Calculated properties

Calculations on BST 50/50 (R3m) with DFT (r2SCAN) yield an electronic permittivity by r2SCAN of 5.50. In the lab, Ba0.5Sr0.5TiO3 (alloy, Pm-3m) shows an electronic permittivity of 5.43 (298 K, square of refractive index, film deposited at 25% OMR, refractive index squared).
Calculations on AsCaHMg (P3m1) with DFT (r2SCAN) yield an electronic permittivity by r2SCAN of 6.97.
With DFT (r2SCAN), we obtain for Cl2MgO2Sr2 (I4/mmm) an electronic permittivity by r2SCAN of 3.27.
With DFT (r2SCAN), we obtain for La3N11Si6 (P4bm) an electronic permittivity by r2SCAN of 5.13.
With DFT (r2SCAN), we obtain for Ge2O12TiZr3 (C2) an electronic permittivity by r2SCAN of 4.88.
Calculations on digallium trisulfide (Imm2) with DFT (r2SCAN) yield an electronic permittivity by r2SCAN of 5.47. In the lab, Ga2S3 (γ, F-43m) shows an electronic permittivity of 5.8 (298 K, infrared reflectivity).
With DFT (r2SCAN), we obtain for calcium lanthanum sulphide (I-42d) an electronic permittivity by r2SCAN of 6.65.
With DFT (r2SCAN), we obtain for Al2SrTe4 (I422) an electronic permittivity by r2SCAN of 6.60.
With DFT (r2SCAN), we obtain for strontium squarate (I4/mcm) an electronic permittivity by r2SCAN of 3.12.
Calculations on rubidium hydroselenide (R3m) with DFT (r2SCAN) yield an electronic permittivity by r2SCAN of 2.94.
With DFT (r2SCAN), we obtain for lanthanum fluoroselenide (P6_3/mmc) an electronic permittivity by r2SCAN of 5.80.
Calculations on Ag2I2TeZn (Pmn2_1) with DFT (r2SCAN) yield an electronic permittivity by r2SCAN of 5.70.
With DFT (r2SCAN), we obtain for Li2HgSnTe4 (I-4) an electronic permittivity by r2SCAN of 7.28.
Calculations on thallium hydroxide (P2_1) with DFT (r2SCAN) yield an electronic permittivity by r2SCAN of 5.19.
Calculations on CaTiSiO5 (C2/c) with DFT (r2SCAN) yield an electronic permittivity by r2SCAN of 4.11.
Calculations on BrIZn (P222_1) with DFT (r2SCAN) yield an electronic permittivity by r2SCAN of 3.83.
With DFT (r2SCAN), we obtain for wurtzite zinc polonide an electronic permittivity by r2SCAN of 11.65.
With DFT (r2SCAN), we obtain for lanthanum orthotantalate (Cmc2_1) an electronic permittivity by r2SCAN of 4.69. Experimentally, LaTaO4 (monoclinic P21/c) has an electronic permittivity of 4.63 (ceramic, 300 K, infrared reflectivity fit).
Calculations on La2PbS4 (Cc) with DFT (r2SCAN) yield an electronic permittivity by r2SCAN of 8.59.
With DFT (r2SCAN), we obtain for HI2In (Immm) an electronic permittivity by r2SCAN of 5.24.
Calculations on β-InSe (P63/mmc) with DFT (r2SCAN) yield an electronic permittivity by r2SCAN of 7.08. Measurements on it find an electronic permittivity of 6.7 (β, in the basal plane, 298 K, Lorentz oscillator reflectance fit).
With DFT (r2SCAN), we obtain for Al2As2Ca (P6_3/mmc) an electronic permittivity by r2SCAN of 9.69.
With DFT (r2SCAN), we obtain for cadmium carbodiimide (R-3m) an electronic permittivity by r2SCAN of 4.16.
Calculations on TlSr(CO3)F (P-6m2) with DFT (r2SCAN) yield an electronic permittivity by r2SCAN of 2.97.
Calculations on BrClCs2F2 (Cmmm) with DFT (r2SCAN) yield an electronic permittivity by r2SCAN of 2.69.
Calculations on Bi3TeBr7 (P3m1) with DFT (r2SCAN) yield an electronic permittivity by r2SCAN of 5.73.
With DFT (r2SCAN), we obtain for CaMgTi2O6 (P42mc) an electronic permittivity by r2SCAN of 5.28.
With DFT (r2SCAN), we obtain for ClCsI2Sn (Pmc2_1) an electronic permittivity by r2SCAN of 5.73.
Calculations on Cl2CsF2K (P4/mmm) with DFT (r2SCAN) yield an electronic permittivity by r2SCAN of 2.56.
Calculations on Na2ZnSnS4 (I-4) with DFT (r2SCAN) yield an electronic permittivity by r2SCAN of 4.41.
Calculations on SrNH (Pnma) with DFT (r2SCAN) yield an electronic permittivity by r2SCAN of 4.30.
With DFT (r2SCAN), we obtain for LiMgN (Pnma) an electronic permittivity by r2SCAN of 4.57.